C₄H₈CuN₂O₄ in P2₁/c, at 2 GPa
functional: MN15
maximum spin magnetic moment on a single atom: 0.685 Bohr magnetons

TiPt₉Cu₂ in I4/mmm, I4/mmm order with 56% unlike pairs
functional: MACE-MPA-0 (machine-learned potential)
formation energy from the elements: -0.4 eV per atom

La₂NiHfO₆ in R-3
functional: PBEsol
remark: not the ground state; doubtful
hole conductivity effective mass (directional harmonic mean): 0.998 m0

UPd2Si2 in I4/mmm, +3.6% biaxial strain in the (001) plane, other dimensions held
functional: LDA
magnetic moment per atom: 0.0 μ_B/atom

W₂ReS₆ in P-6m2
functional: r2SCAN+D3(BJ)
ρ: 7.454 g/cc
avg. NN distance r_NN: 2.398 angstrom
lattice parameter a: 3.182 angstrom
cell parameter along the c axis: 18.96 angstrom
mean distance between the rhenium site and the 6 closest atoms: 2.379 angstrom

CaMgO4 in P-1, P-1 order with 58% unlike pairs
functional: N12-SX
remark: doubtful: it includes the strain energy of another functional's geometry
energy relative to the P21/c ordering: 13.17 meV per atom

AuCuFe₂O₄ in P-6m2, +2.4% biaxial strain in the (0001) plane, other dimensions held
functional: r2SCAN
avg. NN distance r_NN: 1.980 angstrom
smallest first-neighbour distance of gold: 2.071 angstrom
maximum distance from Au to its first-shell neighbors: 2.071 angstrom

SrCaGeO₄ in Cmcm
functional: r2SCAN
Hill-averaged shear modulus G_H: 85.55 GPa
Hill-averaged Young's modulus: 213.9 GPa
polycrystalline Poisson's ratio ν (Hill average): 0.251
longitudinal sound velocity v_l (polycrystalline): 7.127 km s⁻¹
shear sound speed (polycrystalline): 4.112 km s⁻¹

GaNbO4 in P2/c
functional: PBEsol
compression modulus: 204 GPa

CaCoSb₂ in P4/nmm, at 6 GPa
functional: r2SCAN
lattice parameter a: 4.227 angstrom
cell parameter along the c axis: 9.546 angstrom
ρ: 6.669 g/cc
avg. NN distance r_NN: 2.773 angstrom

kesterite CZGeS, -1% uniaxial strain along [110]
functional: mBJ
calculated E_g: 1.3 eV
observed: unstrained Cu2ZnGeS4 (I-4): band gap = 2.25 eV (single crystal, spectroscopic ellipsometry at room temperature)

chalcopyrite magnesium germanium diphosphide, at 3 GPa
functional: HSE06
calculated minimum direct band gap: 2.003 eV
observed: MgGeP2 (sphalerite, F-43m) at ambient pressure: band gap = 2.0 eV

MnPb₄ in Fmmm
functional: r2SCAN
remark: not the ground state
lattice parameter a: 6.709 angstrom
unit-cell edge length b: 6.728 angstrom
cell parameter along the c axis: 13.16 angstrom
ρ: 9.884 g/cc
avg. NN distance r_NN: 2.929 angstrom
smallest first-neighbour distance of lead: 2.929 angstrom

CuPtNi2Al2 in Amm2
functional: r2SCAN+rVV10
density of electronic states g(E) within roughly 0.2 eV on either side of the Fermi level: 0.407 states/eV per atom

AgCu₂Al₃In in Amm2
functional: LDA
density of electronic states g(E) within roughly 0.4 eV on either side of the Fermi level: 0.364 states/eV per atom

SrCaNb2O6 in I-42m
functional: MACE-MPA-0 (machine-learned potential)
formation energy from the elements: -2.9 eV per atom